First-principles data

formula; symmetry; system; measured; theory; remark; maximum zone-center phonon frequency (no LO-TO splitting) [cm-1]
w-BN; P63mc; +3.38% shear strain between [1-100] and [11-20]; unstrained BN (hexagonal, AA' stacking, P63/mmc): highest zone-centre phonon = 1366 cm⁻¹ (Raman spectroscopy); HISS; without LO-TO splitting; 1191
TaZrB4; P6/mmm; -; -; PBEsol; without LO-TO splitting; 798
Ba2MgAs2; Cmc21; -; -; PET-MAD-S 1.6 (machine-learned potential); without LO-TO splitting; 255
MoGeO2; R-3m; -3% uniaxial strain along [11-20], other dimensions held; -; SevenNet-0 (machine-learned potential); without LO-TO splitting; 606
Cd4HgS5; R3m; -; -; PET-OMat-S (machine-learned potential); without LO-TO splitting; 280
Al3As2Sb; I-4m2; -; -; r2SCAN; without LO-TO splitting; 375
Sn5Ge2Si3; Imm2; -; -; MACE-MPA-0 (machine-learned potential); without LO-TO splitting; 353
CuSn4; Ccce; -; -; HSE06; without LO-TO splitting; 154
Sr2YScNi4Zn2; C222; -; -; PBEsol; without LO-TO splitting; 220
HfNi4; I4/m; -; -; HISS; without LO-TO splitting; 241
BaZnGa; P4/nmm; -; -; r2SCAN; without LO-TO splitting; 161
ZnAgIn; P4/nmm; -; -; PET-OMat-S (machine-learned potential); without LO-TO splitting; 165
FeSi-type RuSi; -; -; -; CHGNet 0.3.0 (machine-learned potential); without LO-TO splitting; 235
Ti2Co3Al; Cmmm; -; -; PBEsol; without LO-TO splitting; 355
Na2WO2F4; C2/m; -; -; HSE06; without LO-TO splitting; 932
c-ZrO2; -; -; ZrO2 (monoclinic, P21/c): highest zone-centre phonon = 757 cm⁻¹ (highest Raman-active mode, Raman spectroscopy); r2SCAN; without LO-TO splitting; 574
ScZrGa; I4mm; -; -; HSE12; without LO-TO splitting; 246
Ag2CdGeS2Te2; Fmm2; -; -; r2SCAN; without LO-TO splitting; 322
Cd2Zn2Se3Te; Pm; -; -; HSE06; without LO-TO splitting; 204
VAl; Cmmm; -; -; r2SCAN; without LO-TO splitting; 340
InBPAs; P3m1; -; -; PBEsol; without LO-TO splitting; 691
PbZnSSe; P63mc; -; -; rVV10; without LO-TO splitting; 234
Pt2Al3; I4/mmm; on the lattice of Co2Al3; -; PET-OMat-S (machine-learned potential); without LO-TO splitting; 446
tetragonal SrRuO3; I4/mcm; +1% biaxial strain in the (110) plane, other dimensions held; -; PBEsol; without LO-TO splitting; 642